Computed values

Formula & Symmetry & Case & Theory & Remark & Result & observed \\
\hline
Sc$_3$TiN$_4$ & Cmmm & wavelength: 633, thickness: 10 & PBEsol, for the best-conducting or the mean polarisation & - & E$_{pl}$ of the lowest plasmon mode (best-conducting or average polarization) 1.48 eV & - \\
TaRu$_5$ & P$\bar{6}$2m & - & DFT-r2SCAN & - & magnetization M 0.00 μB per atom & - \\
Bi2CdO2Se2 & P-4m2 & - & r2SCAN+rVV10 & - & theoretical density 8.30 g/cm^3; E$_{hull}$ (compound itself excluded from the hull) 16 meV/atom; energy of cohesion 3.49 eV/atom & - \\
ordered Mg$_{0.5}$Cd$_{0.5}$Se & P$\bar{4}$m2 & - & r2SCAN+rVV10 & - & formation enthalpy -1.09 eV/atom & - \\
CaCo$_2$Si$_2$ & I4/mmm & - & DFT-r2SCAN & - & line resistivity at 8 nm linewidth and 300 K (square cross-section, r2SCAN with any spin-orbit coupling correction) 21.2 μΩ·cm; electron transport relaxation time τ$_{tr}$ at 300 K (Drude model, r2SCAN, incl. any SOC correction) 25.0 fs; electrical resistivity due to phonon scattering at 77 K in the Ziman approximation, using r2SCAN with any correction for spin-orbit interaction 1.06 μΩ·cm; unscreened plasma frequency (r2SCAN, spin-orbit corrected where applicable) 4.12 eV; phonon-limited TCR at 300 K (r2SCAN, including any SOC correction) 0.406 % per K; resistivity anisotropy ρ$_{max}$/ρ$_{min}$ 1.68 & - \\
Gd$_2$ZrO$_5$ & Cmcm & - & HSE06, on the structure from r2SCAN & - & high-frequency dielectric constant (HSE06) 3.54 & - \\
NbMo6 & R-3m & (10-17) surface & DFT-r2SCAN & - & work function φ 4.49 eV & - \\
CaMoN3 & C2/m & - & DFT-r2SCAN & - & theoretical density 4.23 g/cm^3; E$_{hull}$ (compound itself excluded from the hull) 115 meV/atom; energy of cohesion 5.17 eV/atom & - \\
ZrMoAl & Amm2 & - & DFT-r2SCAN & - & mean atomic volume 17.9 Å^3/atom & - \\
GdZrCo$_4$B$_4$ & P4/mmm & - & DFT-r2SCAN & - & magnetization M 0.00 μB per atom & - \\
HfTiAl & P$\bar{3}$m1 & - & Meep, on r2SCAN & - & wire-grid extinction ratio (ER) at λ = 365 nm 32.7 dB; wire-grid transmittance T at λ = 365 nm 66 % & - \\
MnNiAl$_2$ & P4/mmm & wavelength: 633, thickness: 10 & r2SCAN, from the optical spectrum & - & plasma frequency of the Drude term 5.53 eV & - \\
Co$_8$Si & I4/mmm & - & DFT-r2SCAN & - & calculated band-gap energy 0.00 eV & - \\
(010) Zr$_2$NbC$_2$ surface & C2/m & - & DFT-r2SCAN & - & γ$_{surf}$ 1.78 J/m² & - \\
CuV$_2$O$_6$ & P$\bar{1}$ & - & Boltzmann equation in the hybrid HSE06 & - & κ$_C$/(κ$_P$ + κ$_C$) at 300 K (phonon BTE, HSE06) 9.13 %; mean relative phonon linewidth at 300 K (BTE, HSE06) 3.00 % & - \\
PaCF & R$\bar{3}$m & - & DFT-r2SCAN & - & magnetization M 0.00 μB per atom & - \\
Ca$_2$NdTaO$_6$ & P2$_1$ & - & DFT-HSE06 & 4f levels left out & calculated minimum direct band gap 6.13 eV & - \\
(001) Mg(OH)F surface & Pnma & - & DFT-r2SCAN & - & γ$_{surf}$ 0.59 J/m² & - \\
Gd$_2$Mn$_2$C$_3$ & C2/m & double counting: fixed, bands: pbesol, kelvin: 600 & PBEsol+DMFT at 600 K with a fixed double counting & with mostly assumed scattering & paramagnetic-state power factor at 600 K from dynamical mean-field theory 0.3 μW/(cm K²); paramagnetic DMFT electronic thermal conductivity at 600 K 12.9 W/m-K & - \\
HgCd$_2$S$_3$ & Cc & - & r2SCAN+rVV10 & - & lattice contribution to the thermal conductivity along a at 300 K (Boltzmann transport, r2SCAN functional) 1.01 W/m-K; κ$_{lat}$,b (300 K, BTE, r2SCAN) 0.83 W/m-K; lattice thermal conductivity along [001] at 300 K obtained by solving the BTE with r2SCAN force constants 1.01 W/m-K; phonon mean free path at which the normalized cumulative κ$_L$ reaches 0.5 (BTE with r2SCAN, T = 300 K) 8.0 nm; directionally averaged lattice thermal conductivity κ$_l$ at 300 K for a monoisotopic composition (Peierls–Boltzmann equation, r2SCAN) 0.96 W/m-K; Γ$_{4ph}$/Γ$_{total}$ of heat-carrying phonons at 300 K (r2SCAN, BTE) 33.0 % & - \\
(110) Rb$_2$Te$_5$ surface & C2/m & - & DFT-r2SCAN & - & γ$_{surf}$ 0.14 J/m² & - \\
(21$\bar{3}$0) Ca$_2$RhAl$_3$ surface & P6$_3$/mmc & - & DFT-r2SCAN & - & γ$_{surf}$ 1.08 J/m² & - \\
AgBiTe2 & R-3m & - & r2SCAN+rVV10 & - & G-modulus 21 GPa; modulus of elasticity in tension 57 GPa & - \\
AgCrSe$_2$ & R3m & - & DFT-r2SCAN & - & highest zone-centre vibrational wavenumber excluding the longitudinal-optical (LO) shift 285 1/cm; IR intensity ratio I$_{max}$/ΣI 78 %; integrated intensity of the strongest infrared band 443 km/mol per formula unit; ΣI_IR/V (all modes) 6.73 km/mol per Å³; wavenumber of the most intense infrared absorption band 250 1/cm & highest zone-centre phonon 263.7 cm⁻¹ (single crystal, in the basal plane, 14 K, infrared reflectivity) \\